Calculated properties

When Hf3ZrO8 in Amm2 (+1% uniaxial strain along [001]) is calculated with LDA, the computed bandgap is 4.30 eV.
We ran GW (G0W0@PBE) on Sr2OTe in R-3m and found that its computed bandgap is 2.07 eV.
We ran PBE0 on InBr in Pm-3m and found that its computed bandgap is 2.36 eV. When InBr (Cmcm) is measured, the band gap is 2.13 eV (an indirect exciton gap, at 2 K, by wavelength-modulated absorption, on a single crystal).
When TiNbVN3 in Imm2 is calculated with TPSS, the computed bandgap is 0.00 eV.
When GaAlBN3 in P3m1 is calculated with HSE06@PBE, the computed bandgap is 1.63 eV.
We ran rVV10 on H2MnO2 in C2/m and found that its computed bandgap is 0.68 eV.
When MoSiC2 in P3m1 (+1.5% isotropic strain within the (0001) plane) is calculated with PBE, the computed bandgap is 0.00 eV.
We ran revPBE on HfTaSi2 in Pmm2 (at a pressure of 2.5 GPa) and found that its computed bandgap is 0.00 eV.